At the HSE06@PBE level, Li3PS4 (I-42m) (-0.75% biaxial strain in the (110) plane) shows a calculated bandgap of 3.90 eV.

At the HSE06@PBE level, KCa4AsO3 (No. 187) (-2% biaxial strain in the (10-10) plane) shows a calculated bandgap of 2.04 eV.

According to DFT (PBEsol), In3Al2As5 (R3m) (+2% biaxial strain in the (0001) plane, other dimensions held) (remark: doubtful: the gap is so narrow that the bands may be crossed or inverted) has a calculated bandgap of 0.06 eV.

According to HSE06@PBE, cubic spinel cadmium indate has a calculated bandgap of 2.26 eV.

According to GW (G0W0 from PBE), HfSiO4 (hafnium orthosilicate) (No. 65) (+2.4% biaxial strain in the (100) plane) has a calculated bandgap of 3.72 eV. Measurements on unstrained HfSiO4 (amorphous) find a band gap of 6.0 eV.

At the LAK level, ordered InSb0.25P0.75 (No. 215) shows a calculated bandgap of 0.57 eV.

According to DFT-LDA, InAlGa2As2P2 (Pm) has a calculated bandgap of 0.86 eV.

At the DFT-LDA level, SbVP2Cl2 (No. 187) (on the lattice of SbVP2Br2) shows a calculated bandgap of 0.00 eV.

According to AM05, GeSb2Se2Te2 (No. 119) has a calculated bandgap of 0.00 eV.

At the DFT (PBE) level, BaSc2ZrO6 (P21/c) shows a calculated bandgap of 3.26 eV.

At the B3LYP level, ZrSe2 (zirconium diselenide) (No. 137) shows a calculated bandgap of 1.56 eV. In experiments on ZrSe2 (1T, P-3m1), the band gap is 1.2 eV.

At the DFT-LDA level, CaSe (Fm-3m) (on the lattice of CaS) shows a calculated bandgap of 1.37 eV. In experiments on unstrained CaSe (NaCl structure, Fm-3m), the band gap is 3.85 eV (2 K, indirect, X-Gamma).

At the HSE06 hybrid DFT level, ZrPCl (P3m1) (-2.4% biaxial strain in the (0001) plane) shows a calculated bandgap of 2.28 eV.

At the LAK level, Nb2VN3 (P-3m1) (at 1.5 GPa) shows a calculated bandgap of 0.00 eV.

According to r2SCAN meta-GGA, SiCO4 (No. 3) (+4.5% biaxial strain in the (001) plane, other dimensions held) has a calculated bandgap of 6.63 eV.

According to RPBE, Li2PdIn (No. 216) (-2% uniaxial strain along [111]) has a calculated bandgap of 0.00 eV.

According to PW91, ScAlO3 (scandium aluminate) (No. 161) has a calculated bandgap of 4.69 eV.

At the r2SCAN meta-GGA level, Ga3P2As (No. 44) (+1.2% uniaxial strain along [001]) shows a calculated bandgap of 1.71 eV.

At the DFT-LDA level, MgTe (P63/mmc) (at 6 GPa) shows a calculated bandgap of 0.60 eV. In experiments on MgTe (F-43m) at ambient pressure, the band gap is 3.5 eV (quoted in the Experimental column of Table 1).

According to PBE0, RbK2Mn2F7 (No. 139) (+1.5% biaxial strain in the (001) plane) (remark: not the ground state) has a calculated bandgap of 4.97 eV.

At the DFT (PBE) level, LuScInN3 (No. 44) shows a calculated bandgap of 1.12 eV.

At the GW (G0W0 from LDA) level, TiSiO4 (titanium orthosilicate) (No. 65) shows a calculated bandgap of 2.86 eV.

According to revPBE, ordered Ba0.5Sr0.5TiO3 (No. 123) (at 6 GPa) has a calculated bandgap of 1.88 eV. When Ba0.5Sr0.5TiO3 (alloy, Pm-3m) is measured, the optical gap is 3.2 eV (film, spin-coated at 8000 rpm on Si, annealed at 850 C, Tauc plot from reflectance).

According to DFT-LDA, a 2D form of ordered PtS0.5Te0.5 (-1% uniaxial strain along a shortest lattice vector) has a calculated bandgap of 0.00 eV.

At the DFT (PBEsol) level, Cd2Bi2O7 (No. 12) (remark: doubtful: it relaxed to a cell whose proportions differ from the given one's by over 8%) shows a calculated bandgap of 0.00 eV.

According to HSE06@PBE, Ga3PAs2 (No. 44) (+3.38% shear strain between [010] and [100]) has a calculated bandgap of 1.63 eV.

At the DFT-LDA level, HfWO5 (No. 107) shows a calculated bandgap of 1.32 eV.

According to revPBE+D3(BJ), Cu2ZnO4 (No. 141) (remark: doubtful: the gap is so narrow that the bands may be crossed or inverted) has a calculated bandgap of 0.04 eV.

At the HSE03 level, ordered In0.5Al0.5P (No. 160) (+1% biaxial strain in the (0001) plane) shows a calculated bandgap of 1.78 eV. When In0.5Al0.5P (zincblende random alloy, F-43m) is measured, the smallest direct gap is 2.6 eV (film, low-temperature optical absorption).

At the HSE06@PBE level, ordered In0.5Ga0.5AlO3 (No. 8) (-1% uniaxial strain along [100]) shows a calculated bandgap of 4.40 eV.

At the LDA+SOC level, ordered InTe0.5Se0.25S0.25 (No. 156) shows a calculated bandgap of 0.00 eV.

According to r2SCAN meta-GGA, TaOS (No. 65) (on the lattice of TaOSe) has a calculated bandgap of 0.00 eV.